First-principles data

At the PET-MAD-S 1.6 (machine-learned potential) level, orthorhombic La2Au3Sb (Pmm2) shows a volume of 25.6 Å^3/atom.
At the PBEsol level, trigonal In2Ga4As5Sb (P3m1) (+1% uniaxial strain along [11-20]) shows a volume of 25.7 Å^3/atom.
As measured, unstrained ScN (Fm-3m) has a volume of 11.46 Å³/atom (diffraction). At the PBE level, rock-salt ScN (Fm-3m) (-1% biaxial strain in the (001) plane) shows a volume of 11.4 Å^3/atom.
Experimentally, unstrained Ga2O3 (C2/m) has a volume of 10.44 Å³/atom (273 K, diffraction). At the PBEsol level, β-Ga2O3 (C2/m) (-0.75% biaxial strain in the (010) plane) shows a volume of 10.5 Å^3/atom.
According to PBEsol, Ru7Pt3 (Amm2) (-1.2% uniaxial strain along [001]) has a volume of 13.7 Å^3/atom.
According to rev-vdW-DF2, orthorhombic Ge3SO6 (Cmcm) (at 2 GPa) has a volume of 14.2 Å^3/atom.
At the CHGNet 0.3.0 (machine-learned potential) level, orthorhombic GeSi5 (Imm2) (+2% uniaxial strain along [001]) shows a volume of 21.1 Å^3/atom.
At the PBEsol+D3 level, MgCdSe2 (R3m) shows a volume of 26.9 Å^3/atom.
At the r²SCAN+D3(BJ) level, monoclinic SbGaSe2Te (C2/m) (+3% biaxial strain in the (100) plane) shows a volume of 26.8 Å^3/atom.
At the PET-OMat-S (machine-learned potential) level, CsCl-type ZnRh shows a volume of 13.8 Å^3/atom.
When SnO2 (P42/mnm) is measured, the volume is 11.91 Å³/atom (diffraction). At the MACE-MPA-0 (machine-learned potential) level, hexagonal tin dioxide (P6222) shows a volume of 23.0 Å^3/atom.
At the MACE-MPA-0 (machine-learned potential) level, tetragonal SrTi2ZrO6 (P4/mmm) (at 12 GPa) shows a volume of 11.2 Å^3/atom.
Experimentally, unstrained Ti4AlN3 (P63/mmc) has a volume of 11.33 Å³/atom (diffraction). At the GFN1-xTB (tight binding) level, 413 MAX phase Ti4AlN3 (-1% biaxial strain in the (0001) plane) shows a volume of 10.1 Å^3/atom.
According to CHGNet 0.3.0 (machine-learned potential), orthorhombic SrAl2Se4 (Cccm) has a volume of 27.3 Å^3/atom.
Measurements on Cu2O (Pn-3m) find a volume of 12.97 Å³/atom (diffraction). According to PET-MAD-S 1.6 (machine-learned potential), Cu2O (Pn-3m) has a volume of 12.7 Å^3/atom.
At the PBEsol level, trigonal CaMn2PAs (P3m1) (at 2 GPa) shows a volume of 17.7 Å^3/atom.
According to WC, orthorhombic Pb3SnZr2O9 (Cmmm) has a volume of 14.2 Å^3/atom.
In experiments on MgAu (Pm-3m), the volume is 17.31 Å³/atom (diffraction). According to CHGNet 0.3.0 (machine-learned potential), CsCl-type MgAu has a volume of 18.1 Å^3/atom.
According to PET-OMat-S (machine-learned potential), orthorhombic IrCo4Al7 (Pmmm) has a volume of 14.9 Å^3/atom.
As measured, unstrained IrMn (P4/mmm) has a volume of 13.53 Å³/atom (diffraction). According to PBE, L10 IrMn (+1.2% biaxial strain in the (110) plane) has a volume of 13.5 Å^3/atom.
According to PBEsol, hexagonal TaCrN2 (P-6m2) has a volume of 9.4 Å^3/atom.
According to LDA, orthorhombic KYSn2O6 (Amm2) (at 7.5 GPa) has a volume of 12.1 Å^3/atom.
According to GFN1-xTB (tight binding), rhombohedral Ge9Si (R3m) (-2% uniaxial strain along [11-20]) has a volume of 23.9 Å^3/atom.
According to PET-OMat-S (machine-learned potential), orthorhombic Ti2NbVSi4 (Pmm2) has a volume of 14.8 Å^3/atom.
According to PET-MAD-S 1.6 (machine-learned potential), orthorhombic B3N2P (Imm2) has a volume of 7.7 Å^3/atom.
According to PBE, rhombohedral Ga2Al3P3As2 (R3m) (-0.75% biaxial strain in the (0001) plane) has a volume of 21.7 Å^3/atom.
According to PET-MAD-S 1.6 (machine-learned potential), tetragonal BaSr2Nb3O9 (P4/mmm) (-0.75% biaxial strain in the (001) plane) has a volume of 13.2 Å^3/atom.
According to PBE, trigonal Y2GaAlN4 (P3m1) (at 3 GPa) has a volume of 14.5 Å^3/atom.
At the PBE+D3(BJ) level, trigonal InB2As3 (P-3m1) (at 4.5 GPa) shows a volume of 16.1 Å^3/atom.
At the PET-MAD-S 1.6 (machine-learned potential) level, HfZrN2 (P-6m2) (-1.5% biaxial strain in the (11-20) plane) shows a volume of 11.5 Å^3/atom.
When LaCuS2 (P21/c) is measured, the volume is 20.86 Å³/atom (diffraction). At the PET-OMat-S+D3(BJ) (machine-learned potential) level, monoclinic LaCuS2 (P21/c) shows a volume of 19.8 Å^3/atom.
According to PET-OMat-S (machine-learned potential), monoclinic Sn5Ge3 (Cm) has a volume of 31.7 Å^3/atom.